chalcopyrite AgAlTe2, (110) slab, 8.8 Å thick film by PBEsol+D3(BJ) -> computed band gap 1.38 eV [experimental value: bulk AgAlTe2 (I-42d): band gap = 2.35 eV]
Pb4SnSe5 (space group I4/mmm, No. 139) by DFT (PBEsol) (remark: doubtful: the gap is so narrow that the bands may be crossed or inverted) -> computed band gap 0.06 eV
SiGe (space group Cm), neutral Si vacancy (site 5 of 5), 30-atom cell by AM05 -> computed gap between filled and empty levels 0.000 eV
GeSnO4 (space group P2_1/c, No. 14) by DFT (PBE) -> volume 11.1 Å³/atom
LaAlSi (space group I41md), Ge substituting for Si, 1 in 10 by DFT (PBE) (remark: doubtful: it includes the strain energy of another functional's geometry) -> substitution energy -0.07 eV
ZrTiSi2 (space group Pmc21), (010) surface, 5.1 Å film by PET-OMat-S (machine-learned potential) -> surface energy 2.12 J/m2
Si3C2Ge (space group I-4m2, No. 119), C-site P, on 1 of 10 sublattice sites by DFT-LDA -> density of states within about 0.4 eV of the Fermi level 0.194 states/eV per atom
InAlN2 (space group Cm, No. 8), Al-site Zn (site 1 of 3), on 1 of 9 sublattice sites by DFT (PBE) (remark: doubtful: the moment doesn't fit the electron count, so bands are partly filled on this k-mesh) -> net spin moment of the cell 0.830 μB, largest spin moment on one atom 0.146 μB
alpha-SnO, ultrathin sheet, number of layers: 3 by PBE+D3 -> cleavage energy 0.40 J/m2
Ga2Al3P3As2 (space group Cm, No. 8) by PET-OMAD-S (machine-learned potential) (remark: without LO-TO splitting) -> highest zone-center phonon 426 cm-1
Sr2HfSnO6 (space group I4/m, No. 87), (100) slab, 11.5 Å thick film by DFT (PBE) -> ionization potential 5.99 eV
MgGeP2 (space group Pna2_1, No. 33), Ge-site Al, on 1 of 8 sublattice sites by DFT (PBE) -> substitution energy -0.12 eV